First-principles data

## TaB in #63
GGA-PBEsol results
remark: without LO-TO splitting
highest-frequency Γ mode without LO–TO splitting: 610 cm^-1

## InSn3 in #139
GGA-PBEsol results
calculated band gap: 0.00 eV

## Nb3Al in #71
r²SCAN results
formation energy per atom: -0.15 eV per atom
measured: Nb3Al (Pm-3n): formation enthalpy = -77 kJ/mol (powder, 298 K, Knudsen effusion vapour pressure)

## α-B in R-3m
HSE results
calculated minimum vertical band gap: 2.502 eV
measured: B (amorphous): smallest direct gap = 2.08 eV (298 K, onset of direct absorption, tentative assignment, 0.37 um film, optical absorption)

## InGaPAs in #160
r²SCAN+rVV10 results
calculated minimum vertical band gap: 0.772 eV

## OsP2 in Immm
LDA results
remark: doubtful: it includes the strain energy of another functional's geometry
formation energy per atom: -0.16 eV per atom
measured: OsP2 (Pnnm): formation enthalpy = -31.5 kcal/mol (298 K)

## c-BAs, (110)-plane biaxial strain: +1.2%
LDA results
strain energy: 4.304 meV/atom
avg. in-plane stress (+ = tension): 4.257 GPa

## ScAuO2 in #194, in the ScAgO2 lattice
revTPSS results
calculated band gap: 1.62 eV